First-principles data

Task: estimate the r2SCAN meta-GGA result for Zr4Fe in I4/m.
Answer: elastic stiffness constant C16 14.7 GPa

Task: estimate the r²SCAN+rVV10 result for C8H12Cd2O11 in P-1.
Answer: elastic stiffness constant C24 -18.0 GPa, elastic stiffness constant C25 0.4 GPa, elastic stiffness constant C26 -13.0 GPa, elastic stiffness constant C34 -4.3 GPa, elastic stiffness constant C35 -5.1 GPa and elastic stiffness constant C36 -4.1 GPa

Q: What does r2SCAN meta-GGA give for the yttrium palladium arsenide YPdAs in Pnma?
A: The elastic stiffness constant C11 is 164 GPa, the elastic stiffness constant C12 is 77.4 GPa, the elastic stiffness constant C13 is 66.4 GPa, the elastic stiffness constant C22 is 192 GPa, the elastic stiffness constant C23 is 98.8 GPa and the elastic stiffness constant C33 is 201 GPa.

Task: estimate the r2SCAN meta-GGA result for V2CrCo3 intermetallic in Cmmm.
Answer: elastic stiffness constant C44 136 GPa, elastic stiffness constant C55 130 GPa and elastic stiffness constant C66 52.8 GPa

Q: What does r2SCAN meta-GGA give for Ti5NbGa3 intermetallic in P63/mcm?
A: The elastic stiffness constant C11 is 251 GPa, the elastic stiffness constant C12 is 102 GPa, the elastic stiffness constant C13 is 58.1 GPa, the elastic stiffness constant C33 is 251 GPa and the elastic stiffness constant C44 is 70.9 GPa.

Task: estimate the r2SCAN meta-GGA result for Mg3Ni2Ag intermetallic in P4/mmm.
Answer: elastic stiffness constant C11 129 GPa, elastic stiffness constant C12 51.3 GPa, elastic stiffness constant C13 72.6 GPa, elastic stiffness constant C33 104 GPa, elastic stiffness constant C44 67.7 GPa and elastic stiffness constant C66 53.5 GPa

Task: estimate the r2SCAN meta-GGA result for the yttrium niobium iridium silicide Y2NbIr4Si3 in P-4m2.
Answer: elastic stiffness constant C11 257 GPa, elastic stiffness constant C12 164 GPa, elastic stiffness constant C13 152 GPa, elastic stiffness constant C33 272 GPa, elastic stiffness constant C44 61.3 GPa and elastic stiffness constant C66 104 GPa

Task: estimate the r²SCAN+rVV10 result for Rb2USe3S in Immm.
Answer: elastic stiffness constant C44 4.0 GPa, elastic stiffness constant C55 2.7 GPa and elastic stiffness constant C66 14.2 GPa

Q: What does r2SCAN meta-GGA give for Ca4AgIn12 in Im-3m?
A: The elastic stiffness constant C11 is 77.5 GPa, the elastic stiffness constant C12 is 29.2 GPa and the elastic stiffness constant C44 is 17.7 GPa.

Q: What does r²SCAN+rVV10 give for the barium bismuth telluride BaBi2Te4 in Cmcm?
A: The elastic stiffness constant C44 is 9.3 GPa, the elastic stiffness constant C55 is 18.3 GPa and the elastic stiffness constant C66 is 30.8 GPa.

Q: What does r2SCAN meta-GGA give for ordered Hf0.5Zr0.5O2 in Cmmm?
A: The elastic stiffness constant C11 is 446 GPa, the elastic stiffness constant C12 is 22.7 GPa, the elastic stiffness constant C13 is 154 GPa, the elastic stiffness constant C22 is 438 GPa, the elastic stiffness constant C23 is 150 GPa and the elastic stiffness constant C33 is 477 GPa.

Q: What does r2SCAN meta-GGA give for the palladium gold arsenide Pd3AuAs8 in R-3?
A: The elastic stiffness constant C15 is 1.3 GPa.

Q: What does r²SCAN+rVV10 give for C14H13Ag2NO5P2 in P-1?
A: The elastic stiffness constant C44 is 4.9 GPa, the elastic stiffness constant C55 is 5.8 GPa, the elastic stiffness constant C66 is 6.5 GPa, the elastic stiffness constant C14 is -0.1 GPa, the elastic stiffness constant C15 is 4.2 GPa and the elastic stiffness constant C16 is -1.1 GPa.

Q: What does r2SCAN meta-GGA give for V2Te2O9 in Fdd2?
A: The elastic stiffness constant C44 is 16.6 GPa, the elastic stiffness constant C55 is 33.1 GPa and the elastic stiffness constant C66 is 29.6 GPa.

Q: What does r²SCAN+rVV10 give for C26H34Ag2N10O6 in P-1?
A: The elastic stiffness constant C11 is 51.5 GPa, the elastic stiffness constant C12 is 13.7 GPa, the elastic stiffness constant C13 is 11.6 GPa, the elastic stiffness constant C22 is 61.7 GPa, the elastic stiffness constant C23 is 8.7 GPa and the elastic stiffness constant C33 is 15.4 GPa.

Q: What does r2SCAN meta-GGA give for HfZr4Cu intermetallic in P4/mmm?
A: The elastic stiffness constant C11 is 163 GPa, the elastic stiffness constant C12 is 53.9 GPa, the elastic stiffness constant C13 is 87.0 GPa, the elastic stiffness constant C33 is 133 GPa, the elastic stiffness constant C44 is 58.6 GPa and the elastic stiffness constant C66 is 29.3 GPa.

Q: What does r²SCAN+U give for LiNiAsO4 in Pnma?
A: The elastic stiffness constant C44 is 52.2 GPa, the elastic stiffness constant C55 is 59.7 GPa and the elastic stiffness constant C66 is 62.7 GPa.

Task: estimate the r2SCAN meta-GGA result for Au2Zn2Al intermetallic in Pmmn.
Answer: elastic stiffness constant C44 18.2 GPa, elastic stiffness constant C55 21.6 GPa and elastic stiffness constant C66 6.8 GPa

Task: estimate the r2SCAN meta-GGA result for TiCrPt6 intermetallic in P4/mmm.
Answer: elastic stiffness constant C11 354 GPa, elastic stiffness constant C12 193 GPa, elastic stiffness constant C13 189 GPa, elastic stiffness constant C33 356 GPa, elastic stiffness constant C44 121 GPa and elastic stiffness constant C66 134 GPa

Q: What does r2SCAN meta-GGA give for Sc5AgIn4 intermetallic in P4/mmm?
A: The elastic stiffness constant C11 is 92.9 GPa, the elastic stiffness constant C12 is 58.3 GPa, the elastic stiffness constant C13 is 67.5 GPa, the elastic stiffness constant C33 is 93.8 GPa, the elastic stiffness constant C44 is 60.9 GPa and the elastic stiffness constant C66 is 51.2 GPa.

Q: What does r2SCAN meta-GGA give for the barium indium gallium germanide Ba3InGaGe2 in Imm2?
A: The elastic stiffness constant C11 is 80.1 GPa, the elastic stiffness constant C12 is 15.3 GPa, the elastic stiffness constant C13 is 18.1 GPa, the elastic stiffness constant C22 is 63.3 GPa, the elastic stiffness constant C23 is 22.1 GPa and the elastic stiffness constant C33 is 64.0 GPa.

Task: estimate the r²SCAN+U result for BiMnO(AsO4) in P-1.
Answer: elastic stiffness constant C44 38.3 GPa, elastic stiffness constant C55 35.6 GPa, elastic stiffness constant C66 33.8 GPa, elastic stiffness constant C14 3.9 GPa, elastic stiffness constant C15 9.1 GPa and elastic stiffness constant C16 -5.1 GPa

Q: What does r2SCAN meta-GGA give for EuAu2 intermetallic in Imma?
A: The elastic stiffness constant C11 is 122 GPa, the elastic stiffness constant C12 is 40.9 GPa, the elastic stiffness constant C13 is 95.6 GPa, the elastic stiffness constant C22 is 79.3 GPa, the elastic stiffness constant C23 is 42.0 GPa and the elastic stiffness constant C33 is 122 GPa.

Task: estimate the r2SCAN meta-GGA result for AgTe2O6 in P-31m.
Answer: elastic stiffness constant C11 200 GPa, elastic stiffness constant C12 134 GPa, elastic stiffness constant C13 38.7 GPa, elastic stiffness constant C33 59.5 GPa, elastic stiffness constant C44 7.8 GPa and elastic stiffness constant C15 -1.9 GPa

Task: estimate the r2SCAN meta-GGA result for the scandium indium tin nitride Sc4InSnN in Cmcm.
Answer: elastic stiffness constant C11 192 GPa, elastic stiffness constant C12 37.1 GPa, elastic stiffness constant C13 38.0 GPa, elastic stiffness constant C22 171 GPa, elastic stiffness constant C23 37.1 GPa and elastic stiffness constant C33 192 GPa

Task: estimate the r2SCAN meta-GGA result for Mn2CuSn2 intermetallic in Pmma.
Answer: elastic stiffness constant C44 39.6 GPa, elastic stiffness constant C55 19.9 GPa and elastic stiffness constant C66 51.5 GPa

Q: What does r²SCAN+U give for åkermanite-type Sr2CoSi2O7?
A: The elastic stiffness constant C11 is 155 GPa, the elastic stiffness constant C12 is 82.9 GPa, the elastic stiffness constant C13 is 61.3 GPa, the elastic stiffness constant C33 is 149 GPa, the elastic stiffness constant C44 is 40.5 GPa and the elastic stiffness constant C66 is 51.7 GPa.

Task: estimate the r2SCAN meta-GGA result for the uranium ruthenium silicide URu2Si2 in I4/mmm.
Answer: elastic stiffness constant C11 277 GPa, elastic stiffness constant C12 154 GPa, elastic stiffness constant C13 92.7 GPa, elastic stiffness constant C33 286 GPa, elastic stiffness constant C44 87.1 GPa and elastic stiffness constant C66 137 GPa
Measurements on it find a C11 of 255 GPa (ThCr2Si2-type body-centered tetragonal, ultrasonic sound velocity), a C13 of 112.8 GPa (20 K, resonant ultrasound spectroscopy), a C33 of 307.4 GPa (20 K, resonant ultrasound spectroscopy), a C44 of 97.2 GPa (4.2 K, ultrasonic sound velocity) and a C66 of 140.6 GPa (20 K, resonant ultrasound spectroscopy).

Q: What does r2SCAN meta-GGA give for FePd6Ga intermetallic in P4/mmm?
A: The elastic stiffness constant C11 is 220 GPa, the elastic stiffness constant C12 is 158 GPa, the elastic stiffness constant C13 is 163 GPa, the elastic stiffness constant C33 is 216 GPa, the elastic stiffness constant C44 is 79.1 GPa and the elastic stiffness constant C66 is 76.7 GPa.

Q: What does r2SCAN meta-GGA give for Y8Cu2S in C2/m?
A: The elastic stiffness constant C44 is 42.3 GPa, the elastic stiffness constant C55 is 17.8 GPa, the elastic stiffness constant C66 is 25.8 GPa, the elastic stiffness constant C15 is 0.4 GPa, the elastic stiffness constant C25 is -1.4 GPa and the elastic stiffness constant C35 is -1.5 GPa.

Task: estimate the r2SCAN meta-GGA result for LaCoPO in P4/nmm.
Answer: elastic stiffness constant C11 222 GPa, elastic stiffness constant C12 52.2 GPa, elastic stiffness constant C13 74.4 GPa, elastic stiffness constant C33 141 GPa, elastic stiffness constant C44 49.5 GPa and elastic stiffness constant C66 73.0 GPa

Task: estimate the r2SCAN meta-GGA result for the strontium magnesium silver germanide SrMgAg2Ge in Imm2.
Answer: elastic stiffness constant C44 24.1 GPa, elastic stiffness constant C55 20.2 GPa and elastic stiffness constant C66 16.7 GPa